{"formula": "NbS2Se2W", "sg": "Pm", "case": "superlattice period 1 + 1", "xc": "PBE+D3(BJ)", "D_calc [g/cm³]": 7.220, "average distance from each atom to its closest neighbor [Å]": 2.472, "lattice parameter a [Å]": 5.705, "length of lattice vector b [Å]": 3.289, "lattice constant c [Å]": 12.40, "conventional unit-cell parameter β [deg]": 99.54}
{"formula": "AlGaN2", "sg": "Pmn2_1", "case": "superlattice period 2 + 2", "xc": "PBE", "D_calc [g/cm³]": 4.624, "average distance from each atom to its closest neighbor [Å]": 1.917, "lattice parameter a [Å]": 3.164, "length of lattice vector b [Å]": 6.329, "lattice constant c [Å]": 4.474, "average distance d_avg from Al to the 4 nearest atoms [Å]": 1.908}
{"formula": "BiO6Sr2Ta", "sg": "Amm2", "xc": "PBEsol", "D_calc [g/cm³]": 4.781, "average distance from each atom to its closest neighbor [Å]": 2.028, "lattice parameter a [Å]": 7.686, "length of lattice vector b [Å]": 6.110, "lattice constant c [Å]": 9.780, "average distance d_avg from Sr to the 3 nearest atoms [Å]": 2.455}
{"formula": "Au2PdPt", "sg": "P-6m2", "case": "superlattice period 2 + 2", "xc": "LDA", "D_calc [g/cm³]": 18.51, "average distance from each atom to its closest neighbor [Å]": 2.771, "lattice parameter a [Å]": 2.771, "lattice constant c [Å]": 18.76, "average distance d_avg from Pt to the 12 nearest atoms [Å]": 2.819, "average distance d_avg from Pd to the 12 nearest atoms [Å]": 2.791}
{"formula": "C2Hf3N2Zr3", "sg": "Pm", "case": "superlattice period 2 + 2", "xc": "LDA", "D_calc [g/cm³]": 10.16, "average distance from each atom to its closest neighbor [Å]": 2.227, "lattice parameter a [Å]": 8.614, "length of lattice vector b [Å]": 3.241, "lattice constant c [Å]": 10.74, "conventional unit-cell parameter β [deg]": 110.2}
{"formula": "alpha-FeO4S", "xc": "PBE", "D_calc [g/cm³]": 3.470, "average distance from each atom to its closest neighbor [Å]": 1.582, "lattice parameter a [Å]": 5.309, "length of lattice vector b [Å]": 8.127, "lattice constant c [Å]": 6.740, "average distance d_avg from Fe to the 6 nearest atoms [Å]": 2.165, "experimental value": "density 3.65 g/cm³ (α, CrVO4 type, powder, X-ray density)"}
{"formula": "TaVNb2As2P2", "sg": "Pmm2", "case": "1 + 1 superlattice", "xc": "PBEsol", "D_calc [g/cm³]": 8.321, "average distance from each atom to its closest neighbor [Å]": 2.494, "lattice parameter a [Å]": 3.309, "length of lattice vector b [Å]": 3.366, "lattice constant c [Å]": 11.28, "average distance d_avg from Ta to the 6 nearest atoms [Å]": 2.551}
{"formula": "O6Sr2TiZr", "sg": "P4/mmm", "case": "superlattice period 2 + 2", "xc": "PBEsol", "D_calc [g/cm³]": 5.240, "average distance from each atom to its closest neighbor [Å]": 2.144, "lattice parameter a [Å]": 4.032, "lattice constant c [Å]": 16.00, "average distance d_avg from Ti to the 6 nearest atoms [Å]": 1.980, "average distance d_avg from Zr to the 6 nearest atoms [Å]": 2.041}
{"formula": "NbSc2Si4V", "sg": "Pm", "case": "superlattice period 2 + 2", "xc": "PBE", "D_calc [g/cm³]": 4.476, "average distance from each atom to its closest neighbor [Å]": 2.514, "lattice parameter a [Å]": 6.867, "length of lattice vector b [Å]": 3.656, "lattice constant c [Å]": 10.23, "conventional unit-cell parameter β [deg]": 90.06}
{"formula": "Cd2TeSe", "sg": "P4/mmm", "case": "3 + 3 superlattice", "xc": "PBE", "D_calc [g/cm³]": 6.801, "average distance from each atom to its closest neighbor [Å]": 2.874, "lattice parameter a [Å]": 4.196, "lattice constant c [Å]": 17.95, "average distance d_avg from Te to the 6 nearest atoms [Å]": 3.028, "average distance d_avg from Se to the 6 nearest atoms [Å]": 2.923}
{"formula": "FeNi2", "sg": "P-6m2", "xc": "PBE", "D_calc [g/cm³]": 8.597, "average distance from each atom to its closest neighbor [Å]": 2.498, "lattice parameter a [Å]": 2.506, "average distance d_avg from Ni to the 12 nearest atoms [Å]": 2.508, "experimental value": "FeNi2 (awaruite, Pm-3m): density 8.1 g/cm³ (natural mineral, specific gravity, minor Co, S and SiO2)"}
{"formula": "SSeSn4Te2", "sg": "Pm", "xc": "rev-vdW-DF2", "D_calc [g/cm³]": 5.952, "average distance from each atom to its closest neighbor [Å]": 2.836, "lattice parameter a [Å]": 4.634, "length of lattice vector b [Å]": 4.284, "lattice constant c [Å]": 11.82, "conventional unit-cell parameter β [deg]": 90.25}
{"formula": "CSi2Sn", "sg": "Pmn2_1", "xc": "PBE", "D_calc [g/cm³]": 4.267, "average distance from each atom to its closest neighbor [Å]": 2.086, "lattice parameter a [Å]": 3.723, "length of lattice vector b [Å]": 7.408, "lattice constant c [Å]": 5.275, "average distance d_avg from Sn to the 3 nearest atoms [Å]": 2.246}
{"formula": "CoHfPZr", "sg": "Pm", "case": "superlattice period 1 + 1", "xc": "PBE", "D_calc [g/cm³]": 9.085, "average distance from each atom to its closest neighbor [Å]": 2.479, "lattice parameter a [Å]": 5.224, "length of lattice vector b [Å]": 3.619, "lattice constant c [Å]": 7.399, "conventional unit-cell parameter β [deg]": 110.0}
{"formula": "Co2Fe2Ni2PdPt", "sg": "R3m", "case": "superlattice period 2 + 2", "xc": "PBE", "D_calc [g/cm³]": 10.59, "average distance from each atom to its closest neighbor [Å]": 2.522, "lattice parameter a [Å]": 2.662, "lattice constant c [Å]": 99.39, "average distance d_avg from Pt to the 12 nearest atoms [Å]": 2.674, "average distance d_avg from Pd to the 12 nearest atoms [Å]": 2.662}
{"formula": "IMgPZn", "sg": "Pm", "case": "superlattice period 3 + 3", "xc": "PBEsol", "D_calc [g/cm³]": 3.752, "average distance from each atom to its closest neighbor [Å]": 2.453, "lattice parameter a [Å]": 7.173, "length of lattice vector b [Å]": 12.56, "lattice constant c [Å]": 7.660, "conventional unit-cell parameter β [deg]": 107.7}
{"formula": "Cu6N2PdRh", "sg": "P4/mmm", "case": "superlattice period 1 + 1", "xc": "PBE", "D_calc [g/cm³]": 8.818, "average distance from each atom to its closest neighbor [Å]": 2.098, "lattice parameter a [Å]": 3.874, "lattice constant c [Å]": 7.761, "average distance d_avg from Pd to the 12 nearest atoms [Å]": 2.746, "average distance d_avg from Rh to the 12 nearest atoms [Å]": 2.736}
{"formula": "CNTaZr", "sg": "R3m", "xc": "PBEsol", "D_calc [g/cm³]": 10.81, "average distance from each atom to its closest neighbor [Å]": 2.223, "lattice parameter a [Å]": 3.182, "lattice constant c [Å]": 15.68, "average distance d_avg from Ta to the 6 nearest atoms [Å]": 2.216}
{"formula": "CoGe4Ni", "sg": "P4/mmm", "xc": "PBE", "D_calc [g/cm³]": 7.306, "average distance from each atom to its closest neighbor [Å]": 2.462, "lattice parameter a [Å]": 4.038, "lattice constant c [Å]": 5.688, "average distance d_avg from Ge to the 10 nearest atoms [Å]": 2.699}
{"formula": "MnCrRhCo", "sg": "P4/mmm", "case": "2 + 2 superlattice", "xc": "PBEsol", "D_calc [g/cm³]": 9.107, "average distance from each atom to its closest neighbor [Å]": 2.508, "lattice parameter a [Å]": 4.107, "lattice constant c [Å]": 11.62, "average distance d_avg from Mn to the 8 nearest atoms [Å]": 2.524, "average distance d_avg from Cr to the 8 nearest atoms [Å]": 2.507}
{"formula": "HgSeTeZn", "sg": "R3m", "xc": "PBEsol", "D_calc [g/cm³]": 6.921, "average distance from each atom to its closest neighbor [Å]": 2.593, "lattice parameter a [Å]": 4.291, "lattice constant c [Å]": 21.33, "average distance d_avg from Te to the 4 nearest atoms [Å]": 2.725}
{"formula": "NiPdPt2Si2", "sg": "P-4m2", "case": "superlattice period 2 + 2", "xc": "PBEsol", "D_calc [g/cm³]": 11.65, "average distance from each atom to its closest neighbor [Å]": 2.399, "lattice parameter a [Å]": 3.975, "lattice constant c [Å]": 11.04, "average distance d_avg from Pd to the 4 nearest atoms [Å]": 2.453, "average distance d_avg from Ni to the 4 nearest atoms [Å]": 2.386}
{"formula": "Cl4Hf", "sg": "P2/c", "xc": "r2SCAN+D3(BJ)", "D_calc [g/cm³]": 3.963, "average distance from each atom to its closest neighbor [Å]": 2.368, "lattice parameter a [Å]": 6.287, "length of lattice vector b [Å]": 7.318, "lattice constant c [Å]": 6.169, "conventional unit-cell parameter β [deg]": 109.0, "experimental value": "density 3.9 g/cm³, a = 6.327, b = 7.377, c = 6.2 Å (diffraction, on the paper's own axes)"}
{"formula": "BiLa4O4Sb", "sg": "P4/nmm", "case": "superlattice period 2 + 2", "xc": "r2SCAN", "D_calc [g/cm³]": 6.762, "average distance from each atom to its closest neighbor [Å]": 2.628, "lattice parameter a [Å]": 4.062, "lattice constant c [Å]": 28.29, "average distance d_avg from Bi to the 20 nearest atoms [Å]": 3.951, "average distance d_avg from Sb to the 20 nearest atoms [Å]": 3.889}
{"formula": "Al2Ga2P3N", "sg": "Amm2", "case": "1 + 1 superlattice", "xc": "LDA", "D_calc [g/cm³]": 3.607, "average distance from each atom to its closest neighbor [Å]": 2.125, "lattice parameter a [Å]": 3.672, "length of lattice vector b [Å]": 7.368, "lattice constant c [Å]": 10.22, "mean nearest-neighbour distance of Ga [Å]": 2.212}
{"formula": "SbSn", "sg": "P6/mmm", "case": "superlattice period 4 + 4", "xc": "r2SCAN", "D_calc [g/cm³]": 7.099, "average distance from each atom to its closest neighbor [Å]": 3.035, "lattice parameter a [Å]": 3.263, "lattice constant c [Å]": 24.40, "average distance d_avg from Sn to the 8 nearest atoms [Å]": 3.204, "average distance d_avg from Sb to the 8 nearest atoms [Å]": 3.215, "experimental value": "SbSn (phase not stated): density 6.94 g/cm³"}
{"formula": "GePbS2Se2Sn2", "sg": "P4/mmm", "case": "superlattice period 1 + 1", "xc": "LDA", "D_calc [g/cm³]": 6.466, "average distance from each atom to its closest neighbor [Å]": 2.781, "lattice parameter a [Å]": 4.070, "lattice constant c [Å]": 11.46, "average distance d_avg from Pb to the 6 nearest atoms [Å]": 2.925, "average distance d_avg from Ge to the 6 nearest atoms [Å]": 2.822}
{"formula": "Mg3Sn3S4Se2", "sg": "P2/m", "case": "1 + 1 superlattice", "xc": "PBE", "D_calc [g/cm³]": 4.351, "average distance from each atom to its closest neighbor [Å]": 2.810, "lattice parameter a [Å]": 6.933, "length of lattice vector b [Å]": 4.013, "lattice constant c [Å]": 9.811, "conventional unit-cell parameter β [deg]": 90.02}
{"formula": "Al2AsP", "sg": "P-4m2", "xc": "PBEsol", "D_calc [g/cm³]": 3.065, "average distance from each atom to its closest neighbor [Å]": 2.400, "lattice parameter a [Å]": 3.942, "lattice constant c [Å]": 5.574, "average distance d_avg from Al to the 4 nearest atoms [Å]": 2.414}
{"formula": "GeO4Si", "sg": "P-42_1m", "case": "superlattice period 2 + 2", "xc": "PBE", "D_calc [g/cm³]": 5.136, "average distance from each atom to its closest neighbor [Å]": 1.803, "lattice parameter a [Å]": 4.358, "lattice constant c [Å]": 5.607, "average distance d_avg from Ge to the 6 nearest atoms [Å]": 1.901, "average distance d_avg from Si to the 6 nearest atoms [Å]": 1.813}
{"formula": "PdAuSn4Bi4", "sg": "P2221", "case": "2 + 2 superlattice", "xc": "r2SCAN", "D_calc [g/cm³]": 9.915, "average distance from each atom to its closest neighbor [Å]": 2.865, "lattice parameter a [Å]": 6.693, "length of lattice vector b [Å]": 12.23, "lattice constant c [Å]": 6.606, "average distance d_avg from Sn to the 4 nearest atoms [Å]": 2.947}
{"formula": "AgPd", "sg": "Pmmm", "case": "superlattice period 3 + 3", "xc": "PBE", "D_calc [g/cm³]": 10.81, "average distance from each atom to its closest neighbor [Å]": 2.798, "lattice parameter a [Å]": 2.850, "length of lattice vector b [Å]": 4.028, "lattice constant c [Å]": 8.599, "average distance d_avg from Ag to the 12 nearest atoms [Å]": 2.874}